formula	space group	case	method	remark	result	measured
cubic strontium dichloride	-	-	RPBE	-	elastic stiffness constant C33 59.3 GPa; elastic stiffness constant C44 6.2 GPa; elastic stiffness constant C66 6.2 GPa	C44 9.72 GPa
CoGa2O4	Imma	-	rVV10	-	formation enthalpy -1.64 eV atom⁻¹	-
RbPb₂Br₅	I4/mcm	structure relaxed with r2SCAN+rVV10	LC-ωPBE	-	calculated bandgap energy 8.42 eV	optical gap 3.51 eV (tetragonal layered, powder, optical absorption spectroscopy)
tetragonal trizinc diphosphide	-	-	SCAN	-	formation enthalpy -0.23 eV atom⁻¹	formation enthalpy -165.3 kJ/mol (298 K)
ytterbium monotelluride (YbTe)	Fm3̄m	-	r2SCAN	-	formation enthalpy -1.82 eV atom⁻¹	-
BT4 (BaTi₄O₉)	Pmmn	-	PBEsol	-	formation enthalpy -3.17 eV atom⁻¹	-
tetradymite-type Sb₂Te₂Se	-	-	HSE06+D3	-	calculated bandgap energy 0.30 eV	band gap 0.34 eV (296 K, optical transmission)
BaSnS₂	P2₁/c	-	PBE	-	unit-cell parameter a 6.175 Å; b-axis lattice constant 12.501 Å; β 94.84 degrees	a = 6.092, b = 12.162, c = 6.246 Å (monoclinic, P21/c setting, powder XRD, on the paper's own axes)
inverse spinel NFO	Imma	-	rev-vdW-DF2	-	average volume per atom 10.1 A^3/atom	-
inverse spinel ferrous orthotitanate	Imma	-	HSEsol	-	average volume per atom 10.8 A^3/atom	Fe2TiO4 (Fd-3m): volume 11.14 Å³/atom (diffraction)
chalcopyrite copper indium ditelluride	-	-	vdW-DF3-opt2	-	compression modulus 46 GPa	bulk modulus 36 GPa
β-Ga2O3	C2/m	-	r²SCAN+D4	-	elastic stiffness constant C33 360 GPa; elastic stiffness constant C44 57.1 GPa; elastic stiffness constant C66 99.6 GPa	-
B-type samarium(III) oxide	-	single point on the r2SCAN geometry	PBE0	4f levels left out	calculated bandgap energy 6.01 eV	Sm2O3 (B-form, C2/m): optical gap 5.04 eV (film, 298 K, UV absorption edge)
rock-salt HfC	Fm-3m	-	revPBE+D3	-	G (polycrystalline average) 194 GPa; Young's modulus (isotropic average) 460 GPa; ν_iso 0.186; elastic stiffness constant C11 543 GPa; elastic stiffness constant C12 95.5 GPa; elastic stiffness constant C13 95.5 GPa	shear modulus 179 GPa (ceramic, 298 K, self-bonded sintered compact), Young's modulus 460 GPa, Poisson's ratio 0.18 (cubic), C11 500 GPa (B1 NaCl, 298 K), C12 114 GPa (B1 NaCl, 298 K)
α-tricadmium diphosphide	P4₂/nmc	-	LDA	-	average volume per atom 22.4 A^3/atom	Cd3P2 (Pn-3m): volume 22.25 Å³/atom (diffraction)
ruthenium oxide (RuO₂)	Pa3̄	-	revPBE	-	average volume per atom 9.8 A^3/atom	RuO2 (P42/mnm): volume 10.45 Å³/atom (diffraction)